[optB86b-vdW] orthorhombic Cr₅Al in Cmmm, no. 65, (010) slab, 12.1 Å film (remark: doubtful): calculated band gap = 0.00 eV
[SCAN+rVV10] tetragonal Cu₄Zn₅ in I4/mmm, no. 139: calculated band gap = 0.00 eV
[HSE06 hybrid DFT] Ir6NiGa5, (001) film, about 13 Å thick ({110} on the underlying cubic axes), with Cd for the outermost Ga: calculated band gap = 0.00 eV
[r2SCAN+rVV10] MoP2 in Cmc21, (100) surface, 6.2 Å film: calculated band gap = 0.00 eV [observed: bulk MoP2 (orthorhombic Cmc21): band gap 0 eV (metallic, no gap)]
[HSE06 hybrid DFT] monoclinic Sc₆HfZrO₂ in Cm, no. 8: calculated band gap = 0.00 eV
[GW (G0W0 from r2SCAN)] triclinic Hg₆AsP₃Cl₄ in P1, no. 1: calculated band gap = 1.98 eV
[HISS] orthorhombic PbN₃Br in Pnma, no. 62, (010) slab, 6.3 Å film: calculated band gap = 3.44 eV
[HSE06 hybrid DFT] tetragonal BaRuP in P4/nmm, no. 129: calculated band gap = 0.00 eV
[AM05] tetragonal VCu₂ in I4/mmm, no. 139, (001) slab, 11.3 Å film: calculated band gap = 0.00 eV
[HSEsol] BaScSi in P4/nmm, (100) surface, 7.2 Å film: calculated band gap = 0.00 eV
[HSE06 hybrid DFT] WSe3 in P21/m: calculated band gap = 0.00 eV
[HSE06 hybrid DFT] hexagonal BaSrNi₂O₆ in P6̄m2, no. 187: calculated band gap = 3.21 eV